First-principles data

| crystal | symmetry | theory | result | measured |
|---|---|---|---|---|
| Au2PbGeSe4 | I-4 | DFT (PBEsol) | ρ_calc 7.433 g/cm³; average nearest-neighbor distance 2.526 Å; unit cell dimension a 5.915 Å; c 12.64 Å; mean distance between the gold site and the 4 closest atoms 2.598 Å | - |
| TiSiC2 | P6_3mc | DFT (PBE) | ρ_calc 3.507 g/cm³; average nearest-neighbor distance 1.940 Å; unit cell dimension a 3.193 Å; c 10.72 Å; mean distance between the titanium site and the 4 closest atoms 2.026 Å | - |
| Sn2BiTaO6 | P4/mmm | DFT (PBEsol) | ρ_calc 8.114 g/cm³; average nearest-neighbor distance 2.215 Å; unit cell dimension a 4.191 Å; c 8.429 Å; mean distance between the tin site and the 12 closest atoms 2.971 Å | - |
| rock-salt calcium sulfide | - | DFT (PBEsol) | ρ_calc 2.672 g/cm³; average nearest-neighbor distance 2.819 Å; unit cell dimension a 5.639 Å; mean distance between the calcium site and the 6 closest atoms 2.819 Å | density 2.58 g/cm³ (oldhamite, 298 K), a = 5.695 Å (powder, 298 K) |
| NbMoS2Se2 | P3m1 | PBE+D3(BJ) | ρ_calc 5.930 g/cm³; average nearest-neighbor distance 2.475 Å; unit cell dimension a 3.286 Å; c 12.30 Å; mean distance between the molybdenum site and the 6 closest atoms 2.479 Å | - |
| β1-Cu3Al | - | DFT (PBE) | ρ_calc 7.184 g/cm³; average nearest-neighbor distance 2.537 Å; unit cell dimension a 5.860 Å; mean distance between the copper site and the 8 closest atoms 2.537 Å | a = 5.84 Å (β1, BiF3 type, listed for 300-600 C) |
| Ba3SnTa2O9 | P-3m1 | DFT (PBEsol) | ρ_calc 7.490 g/cm³; average nearest-neighbor distance 2.183 Å; unit cell dimension a 5.899 Å; c 7.625 Å; mean distance between the tin site and the 6 closest atoms 2.368 Å | - |
| Ga13Ge2 | R-3m | DFT (r2SCAN) | ρ_calc 5.001 g/cm³; average nearest-neighbor distance 2.420 Å; unit cell dimension a 8.315 Å; c 17.49 Å; mean radius of the first coordination shell around the gallium site 2.590 Å | - |
| Ba2SrSn3O9 | P-3m1 | DFT (PBE) | ρ_calc 6.616 g/cm³; average nearest-neighbor distance 2.249 Å; unit cell dimension a 5.890 Å; c 7.206 Å; mean distance between the tin site and the 6 closest atoms 2.082 Å | - |
| Mg14CuFeO16 | P4/mmm | DFT (PBEsol) | ρ_calc 3.964 g/cm³; average nearest-neighbor distance 2.084 Å; unit cell dimension a 8.455 Å; c 4.193 Å; mean distance between the iron site and the 6 closest atoms 2.095 Å | - |
| Mg3Al | P6_3/mmc | DFT (r2SCAN) | ρ_calc 2.025 g/cm³; average nearest-neighbor distance 3.028 Å; unit cell dimension a 6.126 Å; c 5.041 Å; mean distance between the magnesium site and the 12 closest atoms 3.074 Å | - |
| LiNbSe3 | C2/m | DFT (PBEsol) | ρ_calc 5.299 g/cm³; average nearest-neighbor distance 2.573 Å; unit cell dimension a 6.281 Å; b-axis length 10.80 Å; c 6.575 Å; conventional unit cell angle β 108.8 ° | - |
| HfBrCl | P4/nmm | DFT (PBE) | ρ_calc 7.348 g/cm³; average nearest-neighbor distance 2.756 Å; unit cell dimension a 4.568 Å; c 6.363 Å; mean distance between the hafnium site and the 8 closest atoms 2.787 Å | - |
| BST50 (BaSrTi2O6) | P4/mmm | DFT (PBE) | ρ_calc 5.494 g/cm³; average nearest-neighbor distance 2.152 Å; unit cell dimension a 5.629 Å; c 3.975 Å; mean distance between the titanium site and the 6 closest atoms 1.989 Å | - |
| Mo3SSe5 | P3m1 | rev-vdW-DF2 | ρ_calc 6.690 g/cm³; average nearest-neighbor distance 2.528 Å; unit cell dimension a 3.273 Å; c 19.13 Å; mean distance between the molybdenum site and the 6 closest atoms 2.536 Å | - |
| stannite Cu2MnSnS4 | I-42m | DFT (PBE) | ρ_calc 4.305 g/cm³; average nearest-neighbor distance 2.350 Å; unit cell dimension a 5.513 Å; c 10.89 Å; mean distance between the manganese site and the 4 closest atoms 2.400 Å | density 4.32 g/cm³ (tetragonal, X-ray density), a = 5.517, c = 10.806 Å (single crystal, 300 K, single-crystal neutron diffraction) |
| PdCoSi | Pm | DFT (PBEsol) | ρ_calc 8.752 g/cm³; average nearest-neighbor distance 2.315 Å; unit cell dimension a 5.673 Å; b-axis length 3.697 Å; c 7.003 Å; conventional unit cell angle β 91.61 ° | - |
| Ti4Cu5Ni | P4/mmm | DFT (PBE) | ρ_calc 6.743 g/cm³; average nearest-neighbor distance 2.608 Å; unit cell dimension a 3.108 Å; c 14.48 Å; mean radius of the first coordination shell around the copper site 2.779 Å | - |
| SbVS4 | P-6m2 | PBE+D3(BJ) | ρ_calc 4.339 g/cm³; average nearest-neighbor distance 2.504 Å; unit cell dimension a 3.344 Å; c 11.90 Å; mean distance between the sulfur site and the 3 closest atoms 2.504 Å | - |
| SnGe | P6_3/mmc | DFT (r2SCAN) | ρ_calc 6.597 g/cm³; average nearest-neighbor distance 2.890 Å; unit cell dimension a 4.006 Å; c 6.932 Å; minimum distance from Sn to any other atom 2.890 Å | - |
| Ti2Mo2VN5 | I4mm | DFT (PBEsol) | ρ_calc 7.213 g/cm³; average nearest-neighbor distance 2.077 Å; unit cell dimension a 2.972 Å; c 21.30 Å; mean distance between the molybdenum site and the 6 closest atoms 2.130 Å | - |
| wurtzite AlSb | P63mc | DFT (PBEsol) | ρ_calc 4.212 g/cm³; average nearest-neighbor distance 2.668 Å; unit cell dimension a 4.349 Å; c 7.160 Å; mean distance between the antimony site and the 4 closest atoms 2.671 Å | AlSb (cubic, F-43m): density 4.26 g/cm³ (298 K) |
| GaAlN2 | P3m1 | DFT (PBEsol) | ρ_calc 4.744 g/cm³; average nearest-neighbor distance 1.911 Å; unit cell dimension a 3.147 Å; c 10.18 Å; mean distance between the gallium site and the 4 closest atoms 1.938 Å | - |
| Ba2TiNbO6 | P4/mmm | DFT (PBEsol) | ρ_calc 6.456 g/cm³; average nearest-neighbor distance 2.174 Å; unit cell dimension a 4.038 Å; c 8.066 Å; mean distance between the barium site and the 12 closest atoms 2.855 Å | - |